Calculated properties

Experiment gives HfO2 (phase not stated) a thermal conductivity of 1.14 W/(m K) (298 to 698 K). According to Boltzmann equation in the hybrid HSE06, cotunnite HfO2 has a coherence fraction κC/κL at room temperature (HSE06, BTE) of 6.77 %, a κph anisotropy ratio (max/min, 300 K, HSE06-BTE) of 1.43, a HSE06 Boltzmann-transport lattice thermal conductivity κl along the poorest-conducting direction at room temperature of 5.73 W/(m K), an average frequency-normalised phonon broadening at room temperature at the HSE06 level of 2.3 % and a HSE06 lattice thermal conductivity κ_lat at room temperature, averaged over x, y and z of 7.09 W/(m K).
At the MPB, on r²SCAN with the gap of HSE06 level, Ag2BeGeO4 [I-4] shows a lower wavelength bound of a waveguide's anomalous-dispersion regime of 812 nm.
According to r2SCAN, Ni3PdSi4 [Pm, monoclinic] has a bulk elastic modulus of 176 GPa.
According to r2SCAN, SrAg2GeTe4(031) [I222, orthorhombic] has a surface energy per unit area of 0.29 J m⁻².
According to r2SCAN, Sc5Ru [Cmmm] has a bulk elastic modulus of 72 GPa.
At the DD-r²SCANH with spin-orbit coupling level, CuZn2GaTe4 [I-42m] shows a DD-r2SCANH minimum direct gap minus fundamental gap of 0.00 eV.
In experiments on Bi2TeSe2 (skippenite, R-3m), the density is 7.94 g/cm³ (calculated from X-ray cell). In experiments on Bi2TeSe2 (alloy, R-3m), the band gap is 0.25 eV (ARPES at 10-80 K). At the HSE06+D3 level, Bi2TeSe2 [R3m, rhombohedral] shows a calculated minimum direct energy gap of 0.51 eV, a D_calc of 8.12 g/cc and a signed distance to the hull of all other phases (positive above) of -1 meV per atom.
According to r²SCAN+rVV10, LiMgPO4 [Pnma, orthorhombic] has a magnetization M of 0.00 μB per atom.
At the optB88-vdW level, Na6Ag7 [R-3m, rhombohedral] shows a magnetization M of 0.00 μB per atom.
According to Boltzmann equation in the hybrid HSE06, TaBO4 [I41/amd] has a coherence fraction κC/κL at room temperature (HSE06, BTE) of 0.94 %, a κph anisotropy ratio (max/min, 300 K, HSE06-BTE) of 1.24, a HSE06 Boltzmann-transport lattice thermal conductivity κl along the poorest-conducting direction at room temperature of 44.81 W/(m K), an average phonon broadening relative to mode frequency at room temperature from the BTE with the HSE06 hybrid functional of 0.62 % and a HSE06 lattice thermal conductivity κ_lat at room temperature, averaged over x, y and z of 48.46 W/(m K).
Experimentally, Ga2O3 (C2/m) has a band gap of 4.8 eV. At the G0W0 with spin-orbit coupling level, monoclinic Ga2O3 shows a calculated E_gap of 4.85 eV.
According to r²SCAN+rVV10, ordered Ba0.5Ca0.5Br2 [P2/c, monoclinic] has an E_form of -2.40 eV atom⁻¹.
According to r2SCAN, the (001) surface of Sc3MgRh2 [P4/mmm] has a surface energy per unit area of 0.99 J m⁻².
According to HSE06, LiSrSbS3 [P21/c] has a calculated minimum direct energy gap of 2.51 eV and a calculated SOC-corrected band gap of 2.45 eV.
According to harmonic phonons in HSE06 (as a correction to r²SCAN's), HgGa2O4 [Fd-3m, cubic] has an average phonon frequency (HSE06) of 334.4 1/cm, a ZPE (HSE06) of 62.2 meV per atom, a HSE06-calculated lowest vibrational frequency among modes that double the unit cell (negative for an unstable mode) of 50 1/cm and a highest phonon frequency calculated with HSE06 of 719 1/cm.
According to r²SCAN, with HSE06's ε∞, PaV3O6 [R3, rhombohedral] has a largest squared coupling factor of the longitudinal thickness mode of 1.1 %, a g33,max of 32.1 mV m/N, a highest thin-film figure of merit for energy harvesting (e31,f²/ε) of 5.1 GPa and a maximum thickness-shear electromechanical coupling coefficient k² of 2.7 %.
According to r²SCAN+rVV10, La3Au3Bi4 [I-43d, cubic] has a shear modulus G of 39 GPa and a Young's modulus (Y) of 99 GPa.
According to Boltzmann equation in r²SCAN+rVV10, Sr3Ge2O7 [I4/mmm, tetragonal] has a fractional contribution of intermode tunnelling to κph at room temperature from the phonon Boltzmann equation in r2SCAN of 6.00 %, a κph anisotropy ratio (max/min, 300 K, r2SCAN-BTE) of 1.77, a minimum over directions of the lattice thermal conductivity κl at room temperature from r2SCAN Boltzmann transport of 5.64 W/(m K), a mean relative phonon linewidth at room temperature (BTE, r2SCAN) of 2.30 % and a κl,avg (300 K, phonon BTE, r2SCAN) of 8.54 W/(m K).
According to r²SCAN+rVV10, α-Bi2O2(SeO3) has a bulk elastic modulus of 51 GPa.
At the r²SCAN+rVV10 level, ordered Mg0.8Zn0.2Se [R3m, rhombohedral] shows a max. principal κL (300 K, BTE, r2SCAN) of 15.03 W/(m K) and an isotope effect P = κ_pure/κ_nat − 1 on the lattice thermal conductivity at room temperature in vdW-corrected r2SCAN of 7.0 %.
According to r2SCAN, CrB-type LaGa has a largest local moment of 0.03 Bohr magnetons, a μ_0M_s of 0.02 T and an absolute spin polarisation at the Fermi level of 41 %.
At the PBEsol level, TbTi2Ga4 [I4/mmm, tetragonal] (remark: 4f moments left out) shows a magnetization M of 0.00 μB per atom.
According to r²SCAN+rVV10, HfGeSe3 [Pnma, orthorhombic] has a bulk elastic modulus of 26 GPa.
At the r²SCAN+U with the gap of HSE06, with independent particles level, Gd3CuO6 [P-1, triclinic] shows a k (film, λ = 193 nm) of 0.52 and a Re(ñ) of the film at 193 nm of 2.09.